Q: What does DFT-LDA give for Al2NP (No. 156) (biaxially strained by +2% in the (0001) plane)?
A: The strain energy is 7.985 meV/atom and the avg. in-plane stress (+ = tension) is 4.492 GPa.

Task: estimate the rev-vdW-DF2 result for TlAl (No. 65) (remark: doubtful: it includes the strain energy of another functional's geometry).
Answer: heat of formation 0.3 eV atom⁻¹

Task: estimate the MACE-MPA-0 (machine-learned potential) result for Ru2GeSi (No. 11).
Answer: polycrystalline shear modulus in the Voigt-Reuss-Hill approximation 106.0 GPa and polycrystalline Young's modulus (Hill) 269.0 GPa

Task: estimate the rev-vdW-DF2 result for Pt2Ga (No. 189).
Answer: V/N 15 A^3/atom
As measured, Pt2Ga (Pmma) has a volume of 14.67 Å³/atom (diffraction).

Q: What does EAM (force field) give for B2 cobalt aluminide (No. 221) (in the unit cell of CoFe)?
A: The bulk modulus is 266 GPa.
Experiment gives unstrained CoAl (CsCl type, Pm-3m) a bulk modulus of 162 GPa.

Q: What does DFT-LDA give for LuSiGeNbO8 (No. 119)?
A: The theoretical E_gap is 3.1 eV.

Task: estimate the GGA-PBE result for ZrNbCN (No. 99) (+3% [001] uniaxial strain).
Answer: V/N 12 A^3/atom

Task: estimate the GGA-PBEsol result for Mo6C5 (C2/m).
Answer: cell length a 5.305 Å, b-axis length 9.221 Å, lattice constant c 5.270 Å, calculated density 8.694 g/cm^3, ⟨d_NN⟩ 2.071 Å and angle β between the conventional lattice vectors a and c 109.6 °

Task: estimate the r2SCAN meta-GGA result for WCo3PtNi3 (No. 115) (remark: doubtful: it includes the strain energy of another functional's geometry).
Answer: heat of formation 0.0 eV atom⁻¹

Q: What does GGA-PBE give for TiTaAl6 (P4/mmm) (+0.5% biaxial strain in the (001) plane)?
A: The DOS within ~0.2 eV of E_F is 0.290 states/eV per atom, the strain energy is 0.665 meV/atom and the avg. in-plane stress (+ = tension) is 1.423 GPa.

Task: estimate the DFT-LDA result for InAlBi2 (No. 115) (biaxially strained by +1.6% in the (001) plane).
Answer: strain energy 3.006 meV/atom and avg. in-plane stress (+ = tension) 0.858 GPa

Task: estimate the GGA-PBE result for ReSTe (F-43m) (+1.5% shear strain between [001] and [110]).
Answer: ⟨d_NN⟩ 2.503 Å, smallest first-neighbour distance of tellurium 2.812 Å and distance from Te to its farthest first-shell neighbor 2.834 Å

Q: What does GGA-PBE give for RuPdGe (No. 129) (remark: doubtful: it includes the strain energy of another functional's geometry)?
A: The heat of formation is 0.0 eV atom⁻¹.

Q: What does r2SCAN meta-GGA give for Al4P3As (No. 121)?
A: The elastic stiffness c13 is 64.53 GPa, the elastic stiffness c33 is 132.9 GPa, the elastic stiffness c44 is 65.32 GPa, the VRH Poisson's ratio is 0.258, the calculated Vickers hardness (empirical relation) is 7.609 GPa and the v_L (polycrystal) is 7.537 km s⁻¹.

Task: estimate the rVV10 result for WMo3SeTe7 (No. 156).
Answer: directional harmonic mean hole mass ⟨1/m_h*⟩⁻¹ 1.259 m_e

Q: What does GGA-PBEsol give for Hf2GeSiO8 (No. 82) (biaxially strained by +1.6% in the (001) plane, cell otherwise fixed) (remark: doubtful)?
A: The strain energy is 9.236 meV/atom.

Q: What does SevenNet-0 (machine-learned potential) give for GaInBN3 (No. 63) (remark: doubtful: it includes the strain energy of another functional's geometry)?
A: The heat of formation is -0.1 eV atom⁻¹.

Task: estimate the GGA-PBE result for Ge2ZrTiO6 (R3m) (+2.4% uniaxial strain along [0001]).
Answer: theoretical E_gap 2.3 eV

Q: What does r2SCAN meta-GGA give for Ge3Si7 (No. 44) (biaxially strained by +3% in the (001) plane, cell otherwise fixed)?
A: The ⟨d_NN⟩ is 2.411 Å, the smallest first-neighbour distance of germanium is 2.443 Å and the distance from Ge to its farthest first-shell neighbor is 2.456 Å.

Q: What does GGA-PBEsol give for Ti3Co3GeSi2 (No. 189) (at p = 3 GPa)?
A: The V/N is 13 A^3/atom.

Task: estimate the LAK result for HfW3C2 (No. 194) (biaxially strained by -2% in the (0001) plane).
Answer: DOS within ~0.4 eV of E_F 0.624 states/eV per atom

Q: What does DFT-LDA give for FeCoB2 (No. 31)?
A: The magnetic moment per atom is 0.3 μ_B/atom.

Task: estimate the r2SCAN meta-GGA result for Mn2GaAlPb2 (No. 99).
Answer: magnetic moment per atom 1.2 μ_B/atom

Task: estimate the GGA-PBE result for TiPtSi2 (No. 31) (biaxially strained by +0.75% in the (001) plane).
Answer: theoretical E_gap 0.0 eV